| Compound | Space group | System | lab value | Functional | Mean atomic volume [Å3/atom] |
|---|---|---|---|---|---|
| HfRhGe | P-62m, #189 | under biaxial strain of +2% in the (0001) plane | - | DFT-PBEsol | 16 |
| W4GeSi7 | Pm | -0.8% biaxial strain in the (001) plane | - | MACE-MPA-0 (machine-learned potential) | 14 |
| TiVCSi | R3m | at 6 GPa | - | revTPSS | 12 |
| B31 NiSi | - | at 20 GPa | NiSi (Pnma) at ambient pressure: volume = 12.10 Å³/atom (diffraction) | PET-OMAD-S (machine-learned potential) | 11 |
| RuCoIrPtSi8 | Pmm2, #25 | under biaxial strain of +1.2% in the (001) plane | - | DFT-r2SCAN | 15 |
| h-BN | - | under uniaxial strain of -1.5% in the [0001] direction | unstrained BN (P63/mmc): volume = 9.04 Å³/atom (diffraction) | DFT (LDA) | 8 |
| Y3Si6N11 | P4bm, #100 | - | - | PET-OMAD-S (machine-learned potential) | 12 |
| HfZrWNb2N5 | Imm2, #44 | - | - | SevenNet-l3i5 (machine-learned potential) | 11 |